Simulation summary

We ran RPBE on InGaSSe (P3m1, No. 156) and found that its computed VBM–CBM gap is 0.82 eV.

We ran HSEsol on cubic calcium titanium oxide ((001) plane strained biaxially by +2%, remaining dimensions unchanged) and found that its computed VBM–CBM gap is 3.17 eV. Experimentally, unstrained CaTiO3 (Pnma) has a band gap of 3.2 eV (powder, 295 K, UV-vis absorption).

When YHf2Zr (Pmm2, No. 25) (uniaxial strain ε = +2.4% along [001]) is calculated with DFT-PBE, the computed VBM–CBM gap is 0.00 eV.

We ran WC on Ge2SnTiO6 (P4mm, No. 99) and found that its computed VBM–CBM gap is 1.08 eV.

When MgZnTe2 (P-4m2, No. 115) (+1% (001) biaxial strain) is calculated with HSE06@PBE, the computed VBM–CBM gap is 2.34 eV.

We ran DFT-PBEsol on Lu2RuFeSi2 (P-4m2) and found that its computed VBM–CBM gap is 0.00 eV.

When aluminium tantalate (P-4m2, No. 115) is calculated with DFT (r2SCAN), the computed VBM–CBM gap is 3.51 eV.

When AgCuI2 (P3m1) is calculated with PBE0+D3(BJ)-ATM, the computed VBM–CBM gap is 3.16 eV.

We ran AM05 on CaMgSi (Pnma) (+2.4% uniaxial strain along [001]) and found that its computed VBM–CBM gap is 0.00 eV. Experimentally, unstrained CaMgSi (Pnma) has a band gap of 0.26 eV (photoemission).

When 2H-tungsten diselenide (-2.25% (0001) biaxial strain) is calculated with r2SCAN+rVV10, the computed VBM–CBM gap is 1.20 eV. Measurements on unstrained WSe2 (P63/mmc) find a band gap of 1.2 eV (indirect).

We ran PBE+D3(BJ) on Ga6TeS2Se3 (P321, No. 150) (-3.6% (0001) biaxial strain) and found that its computed VBM–CBM gap is 1.44 eV.

We ran PBEsol+D3 on MgGa2S2Se2 (C2, No. 5) and found that its computed VBM–CBM gap is 2.19 eV.